First-principles data

full-Heusler SnVNi2 by revPBE → net magnetic moment μ 0.30 μB per atom
NbVO4 (I41md) by vdW-DF-cx → net magnetic moment μ 0.33 μB per atom
WMnO4 (No. 13), magnetic ordering: ferromagnetic by DFT-PBEsol → net magnetic moment μ 0.83 μB per atom
L12-ordered Pd3Co, lattice parameters set to Pd3Ir values by PW91 → net magnetic moment μ 0.79 μB per atom [expt.: unstrained Pd3Co (alloy, Fm-3m): saturation moment per atom = 0.85 μB (magnetic induction)]
β-Co, magnetic ordering: ferromagnetic by DFT-r2SCAN → net magnetic moment μ 1.83 μB per atom [expt.: Co (close-packed cubic, Fm-3m): saturation moment per atom = 1.7 μB]
NbHf2FeO8 (No. 35) by DFT-PBE → net magnetic moment μ 0.42 μB per atom
cubic BiFeO3 by DFT-HSE06 → net magnetic moment μ 1.00 μB per atom [expt.: BiFeO3 (perovskite): saturation moment per atom = 0.01 μB (in a saturating field, 5 K, weak ferromagnetism of canted antiferromagnet, epitaxial film, SQUID magnetometry)]
NiCo3B2 (No. 42), uniaxial [010] strain of +1.5%, laterally clamped by DFT-PBE → net magnetic moment μ 0.47 μB per atom
VTiO4 (No. 47), biaxial ε∥ = -1%, (001) plane by DFT-r2SCAN → net magnetic moment μ 0.17 μB per atom
Ni (No. 139), at 2 gigapascals by DFT (LDA) (remark: doubtful) → net magnetic moment μ 0.58 μB per atom [expt.: Ni (fcc, Fm-3m) at ambient pressure: saturation moment per atom = 0.61 μB]
Mn2AsBr (No. 156), at 4 gigapascals by DFT-HSE06 → net magnetic moment μ 0.00 μB per atom
MnAu2Al (Fm-3m) by revPBE → net magnetic moment μ 0.98 μB per atom [expt.: saturation moment per atom = 1.05 μB (L21, spontaneous magnetisation at 4.2 or 5 K)]